DFT results

1. collapsed tetragonal As2Fe2La: LAK density of states within about 0.2 eV of the Fermi energy 0.621 states/eV per atom
2. orthorhombic InS in Pnnm, -1.5% biaxial strain in the (001) plane: DFT (r2SCAN) (remark: doubtful: it includes the strain energy of another functional's geometry) elastic strain energy 10.75 meV atom⁻¹
3. Li5O8V4 in F-43m: DFT (PBE) (remark: not the ground state) atomic volume 8.8 Å³ per atom
4. BiMnS3 in C2/m: rev-vdW-DF2 calculated direct band gap 0.645 eV
5. As3In8P5 in Pm: DFT (r2SCAN) electron band mass 0.04 m_e
6. Ge5N8Si in Pm: DFT (PBEsol) minimum first-shell distance around N 1.738 Å, longest N bond length in the first coordination shell 1.872 Å
7. cubic FeLaO3 in Pm-3m: DFT (PBE) density of states within about 0.2 eV of the Fermi energy 0.467 states/eV per atom, electron spin polarization in an energy window around EF -54.74 %, largest single-site spin moment (m_max) 2.796 μ_B; vs measured: FeLaO3 (orthorhombic perovskite, Pnma): ordered moment 4.6 μB (for Fe)
8. alpha-quartz O2Si, biaxial ε∥ = +1%, (0001) plane: PET-OMAD-S+D3(BJ) (machine-learned potential) (remark: without LO-TO splitting) ω_max(Γ) 1120 cm-1; vs measured: unstrained O2Si (P3221): highest zone-centre phonon 1157 cm⁻¹ (1.5 K, infrared reflectivity fit)